{"compound": "fcc Fe", "method": "r2SCAN", "cell volume per atom [A^3/atom]": 12.1, "experiment": "volume 11.58 Å³/atom (diffraction)"}
{"compound": "orthorhombic Ir₅Ga₃", "space_group": "Cmmm", "method": "r2SCAN", "average QTAIM charge of Ir [e]": -0.53, "average QTAIM charge of Ga [e]": 0.89}